Q: What does r²SCANh give for 2H-cuprous aluminate (space group P6_3/mmc, #194)?
A: The atomic volume is 9.8 A^3/atom.
As measured, CuAlO2 (P63/mmc) has a volume of 9.99 Å³/atom (diffraction).

Q: What does r²SCAN+rVV10 give for Sn2Ge5Te2I10 (space group P-3m1, #164)?
A: The atomic volume is 35.1 A^3/atom.

Task: estimate the r²SCAN+rVV10 result for BiAuCs2 (space group Cmcm, #63).
Answer: atomic volume 42.6 A^3/atom

Q: What does r²SCAN give for Zr2P (space group Pnma, #62)?
A: The atomic volume is 18.8 A^3/atom.